{"compound": "CoRuCuAl", "space_group": "I-4m2", "system": "Ga substituting for Cu, 1 in 8", "method": "DFT (PBEsol)", "density of states within about 0.4 eV of the Fermi level [states/eV per atom]": 0.999, "spin polarisation near the Fermi level [%]": -23.03, "largest spin moment on one atom [μB]": 1.256}
{"compound": "alpha-Ti", "system": "(0001) surface plane, 13.8 Å thick film", "method": "MEAM (force field)", "surface energy [J/m²]": 2.14, "experiment": "Ti (P63/mmc): mean surface energy 1.7 J/m²"}
{"compound": "CdSn2Te3", "space_group": "P-3m1, no. 164", "method": "DFT (PBE)", "remark": "doubtful", "density of states within about 0.4 eV of the Fermi level [states/eV per atom]": 0.221}
{"compound": "C2Si3", "space_group": "R-3m, no. 166", "system": "substitutional B on the C site (B(C)) (site 2 of 2), substituted fraction x = 1/16", "method": "DFT (PBE)", "substitution energy [eV]": 0.37}
{"compound": "AuPb4Rh", "space_group": "I422, no. 97", "system": "(100) surface plane, 13.9 Å thick film", "method": "DFT (LDA)", "remark": "doubtful: it includes the strain energy of another functional's geometry", "surface energy [J/m²]": 0.75}
{"compound": "Janus PtSSe", "system": "2D sheet, 3 layers thick", "method": "PBE+D3(BJ)", "remark": "doubtful", "density of states within about 0.2 eV of the Fermi level [states/eV per atom]": 0.151}
{"compound": "GePt6Si2", "space_group": "P-6, no. 174", "method": "DFT (r2SCAN)", "remark": "doubtful: the cell and its end members may not have kept one structure", "energy of mixing from Pt2Si and Pt2Ge in the P-62m structure [meV/atom]": -8.993}
{"compound": "chalcopyrite-type P2SiZn", "method": "DFT (LDA)", "density [g/cm³]": 3.532, "mean distance to the nearest neighbour [Å]": 2.263, "lattice constant a [Å]": 5.305, "lattice constant c [Å]": 10.38, "mean distance from Si to its 4 nearest neighbours [Å]": 2.244, "experiment": "density 3.39 g/cm³ (X-ray), a = 5.399, c = 10.435 Å (chalcopyrite, single crystal, 298 K, mean of two crystals)"}
{"compound": "α-O3Ti2", "method": "SevenNet-0 (machine-learned potential)", "volume [Å³ per atom]": 10.6, "experiment": "volume 10.53 Å³/atom (diffraction)"}
{"compound": "Sb2Te3", "space_group": "Immm, no. 71", "system": "(010) surface plane, 6.2 Å thick film", "method": "DFT (LDA)", "remark": "doubtful", "work function [eV]": 4.19, "experiment": "Sb2Te3 (R-3m): work function 4.45 eV (bulk material value)"}
{"compound": "MgB2Si2", "space_group": "P21/c", "system": "neutral Si-on-Mg antisite, 30-atom cell, from the pure elements", "method": "DFT (PBE)", "remark": "doubtful: it includes the strain energy of another functional's geometry", "formation energy [eV]": 0.66}
{"compound": "ordered In0.5Ga0.5As0.5Sb0.5", "space_group": "R3m, no. 160", "system": "(11-20) surface plane, 4.3 Å thick film", "method": "PET-OMat-S (machine-learned potential)", "surface energy [J/m²]": 0.27}
{"compound": "AsGa5N2P2", "space_group": "Cm, no. 8", "method": "PET-MAD-S 1.6 (machine-learned potential)", "formation energy [eV per atom]": -0.37}
{"compound": "ordered In0.5Ga0.5P0.5As0.5", "space_group": "R3m, no. 160", "method": "DFT (LDA)", "volume [Å³ per atom]": 23.5}
{"compound": "Bi2GeTe4", "space_group": "R3m, no. 160", "method": "AM05", "remark": "doubtful: it includes the strain energy of another functional's geometry", "formation energy [eV per atom]": -0.14, "experiment": "Bi2GeTe4 (R-3m): formation enthalpy -114 kJ/mol"}
{"compound": "fluorite-type LuH2", "space_group": "Fm-3m", "system": "(110) surface, 7.1 Å film", "method": "DFT (PBE)", "distance between the film's outermost nuclei [Å]": 5.516, "shortest distance between two atoms [Å]": 2.040}